r2SCAN0 run on wurtz-kesterite Li₂ZnSnSe₄ finished: a-axis lattice constant = 6.704 angstrom, cell parameter along the b axis = 7.043 angstrom, unit-cell edge length c = 10.696 angstrom, ∠(a, c) = 128.75 deg [experimental value: a = 6.685, b = 7.03 Å (single crystal, 296 K, single-crystal X-ray diffraction, on the paper's own axes)]